Crystal	Symmetry	System	Theory	Remark	Result	experiment
NaMgNdHg	No. 216	-1% strain applied along the [001] axis	PBEsol	not the ground state	near-Fermi-level density of states (DOS, window half-width ≈ 0.2 eV) 2.364 states/eV per atom; Fermi-surface average of vF 1.225 10⁵ m/s; spin polarization P close to the Fermi level 58.38 %; maximum spin magnetic moment on a single atom 3.286 Bohr magnetons; elastic strain energy 0.165 meV atom⁻¹; σ (uniaxial, tension positive) -0.173 GPa	-
chalcopyrite cadmium silicon arsenide	No. 122	-	r²SCAN	-	conduction-band effective mass 0.08 mₑ	-
strontium aluminum niobate	No. 123	biaxial ε∥ = +0.8%, (001) plane	optB88-vdW	-	elastic strain energy 1.851 meV atom⁻¹; direction-averaged in-plane stress σip (positive for tension) 2.965 GPa	-
PbRuO3	No. 221	-	PET-OMat-S (machine-learned potential)	-	K0 165 GPa	PbRuO3 (orthorhombic perovskite Pbnm, Pnma): bulk modulus 189.8 GPa (powder, 300 K, synchrotron XRD in diamond anvil cell)